Computed values

According to GGA-PBEsol, the point defect Hf_Zr (14-fold site) in Zr3Sb4 in I4/mmm (1/15 substitution) has a substitution energy of 0.5 eV.

According to GGA-PBEsol, Ba2Pt2Al(10-10) in R-3m (3.8 Å thick layer) has a calculated Eg of 0.0 eV.

At the GGA-PBEsol level, Cu2HfTe3 in C2/m shows a length of lattice vector a of 20.06 angstrom, a lattice constant b of 4.009 angstrom, a c-axis length of 7.173 angstrom, a ρ_calc of 8.009 g cm⁻³, an average distance from each atom to its closest neighbor of 2.608 angstrom and a lattice parameter β (conventional cell) of 98.17 degrees. In the lab, it shows a = 20.188, b = 4.054, c = 7.216 Å (crystal structure determination, on the paper's own axes).

According to r²SCAN, the (001) surface of Ti4Nb2Mo in P-1 (12.1 Å film) has an E_surf of 2.3 J/m^2.

According to DFT-LDA, ordered Cd0.5Zn0.5Si0.5Ge0.5As2 in I-4 has a hole effective mass (harmonic mean over directions) of 0.081 m_e, a shear modulus (VRH average) of 36.00 GPa, an aggregate Young's modulus Y (VRH) of 92.38 GPa, an elastic tensor component C11 of 105.3 GPa, an elastic tensor component C12 of 53.93 GPa and an elastic tensor component C13 of 55.41 GPa.

According to GAM, the point defect Ti_Fe in hcp Fe (1/36 substitution) (remark: doubtful: the cells may be in different spin or electronic states, so their differences needn't come from the stated change) has a total spin moment per cell of 88.06 Bohr magnetons.

According to HSE06+D3, an atomically thin sheet of Al2Si2P3Br3 in P31m (2 layers thick) has a calculated direct band gap of 3.103 eV.

According to r²SCAN, a neutral vanadium-on-chromium antisite defect (next to 8 Cr) in V3Cr5 in Im-3m (32-atom host supercell) has a D(E) averaged from about 0.4 eV below to about 0.4 eV above EF of 0.825 states/eV per atom.

At the r²SCAN+SOC level, the point defect F_O in Ra2LaMoO6 in I4/mmm (1/18 substitution) shows a D(E) averaged from about 0.4 eV below to about 0.4 eV above EF of 0.487 states/eV per atom.

At the r²SCAN level, Y2Sc3In2N7 in R3m shows a length of lattice vector a of 3.313 angstrom and a c-axis length of 55.89 angstrom.

According to GGA-PBEsol, the (11-20) surface of Cs2PdTeO6 in P-3m1 (12.8 Å film) has a VBM depth below vacuum of 5.9 eV.

According to BLYP, ordered Cd0.8Hg0.2S0.2Se0.8(100) in Imm2 (6.4 Å thick layer) (remark: doubtful: it includes the strain energy of another functional's geometry) has an E_surf of 0.3 J/m^2.

At the HSE level, the point defect Cd_Tl in KTl2TaSe4 in I-42m (with 12.5% cadmium) (remark: doubtful) shows a calculated largest spacing between adjacent energy levels near the Fermi level of 1.279 eV, a total spin moment per cell of 1 Bohr magnetons and a largest local spin magnetic moment μ_spin of 0.217 Bohr magnetons.

According to TM, Cu2TeBr6 in R-3 (remark: doubtful: it includes the strain energy of another functional's geometry) has a formation enthalpy of -0.4 eV atom⁻¹.

At the r²SCAN level, a neutral Rh vacancy in Rh4Pt in I4/m (30-atom cell, Pt-rich) shows a formation enthalpy of 1.4 eV.

At the DFT-LDA level, the point defect Na_La in perovskite LaNiO3 in R-3c (1/8 substitution) (remark: doubtful) shows a D(E) averaged from about 0.4 eV below to about 0.4 eV above EF of 0.543 states/eV per atom, a total spin moment per cell of 0.000 Bohr magnetons and a largest local spin magnetic moment μ_spin of 0.000 Bohr magnetons.

According to r²SCAN, the (100) surface of CdVO3 in Pnma (14.3 Å film) has a largest local spin magnetic moment μ_spin of 0.787 Bohr magnetons.

According to TM, Co substituting for Pt (site 3 of 3) in PtS in P42/m (12.5% Co) has a total spin moment per cell of 1 Bohr magnetons and a largest local spin magnetic moment μ_spin of 1.067 Bohr magnetons.

At the PET-OMat-S (machine-learned potential) level, the (010) surface of NbRu2NiAl2 in Amm2 (4.2 Å film) shows an E_surf of 2.0 J/m^2.

According to r²SCAN, VW3Rh8 in C2/m (remark: doubtful) has an energy relative to the composition-weighted average of WRh2 and VRh2 in their I4/mmm forms of 2.747 meV per atom.

At the TM level, the point defect V_Ga^{0} (site 2 of 2) in Zn3Ga2Ge3N8 in P-4 (32-atom host supercell) (remark: doubtful: the moment doesn't fit the electron count, so bands are partly filled on this k-mesh) shows a total spin moment per cell of 2.653 Bohr magnetons and a largest local spin magnetic moment μ_spin of 0.359 Bohr magnetons.

According to GGA-PBEsol, EuS2 in Immm has an average volume per atom of 23 Å^3/atom.

According to PET-MAD-S 1.6 (machine-learned potential), Rh6SnPb in Cmmm has a shear modulus (VRH average) of 72.91 GPa, an aggregate Young's modulus Y (VRH) of 194.2 GPa, a highest Gamma-point phonon wavenumber of the calculated cell of 220.4 cm^-1, an energy relative to the composition-weighted average of Rh3Sn and Rh3Pb in their I4/mmm forms of 3.260 meV per atom, a Hill-averaged Poisson ratio of 0.332 and a longitudinal wave velocity of the polycrystalline aggregate of 4.768 km s⁻¹.

According to r²SCAN+D3(BJ), an atomically thin sheet of ordered Hf0.5Zr0.25Ti0.25Se2 in P2 (1-layer-thick film) has a VBM depth below vacuum of 5.8 eV.

According to BLYP, RhAl3(0001) in P6_3/mmc (15.5 Å thick layer) has a D(E) averaged from about 0.2 eV below to about 0.2 eV above EF of 0.475 states/eV per atom.

According to WC, Ni3Cu3S8 in R-3m has a D(E) averaged from about 0.4 eV below to about 0.4 eV above EF of 0.656 states/eV per atom.

At the WC level, the point defect Br_Se in Sc4As3Se in Pm-3m (1/4 substitution) shows a D(E) averaged from about 0.4 eV below to about 0.4 eV above EF of 0.291 states/eV per atom.

At the PBEsol+DMFT level, the point defect Pb_V in CaV2O5 in P2_1/m (1/8 substitution) shows a largest lasting magnetic moment of any d shell in the paramagnetic regime of 0.997 Bohr magnetons and a maximum equal-time d-shell moment of 1.617 Bohr magnetons.

At the GGA-PBEsol level, ZrCo3B2 in P6/mmm shows a D(E) averaged from about 0.4 eV below to about 0.4 eV above EF of 0.542 states/eV per atom.

According to HSE, the point defect Zn_Cd in Cd2MnSbO6 in C2/m (1/8 substitution) (remark: not the ground state) has a substitution energy of -0.4 eV.

At the GAM level, the point defect Mo_Ag (site 1 of 2) in 4H hexagonal Ag (1/36 substitution) (remark: doubtful) shows a total spin moment per cell of 0.002 Bohr magnetons and a largest local spin magnetic moment μ_spin of 0.001 Bohr magnetons.

At the HSE level, Zr5RuFe4(101) in P4/mmm (6.2 Å thick layer) (remark: doubtful: it includes the strain energy of another functional's geometry) shows an E_surf of 1.9 J/m^2.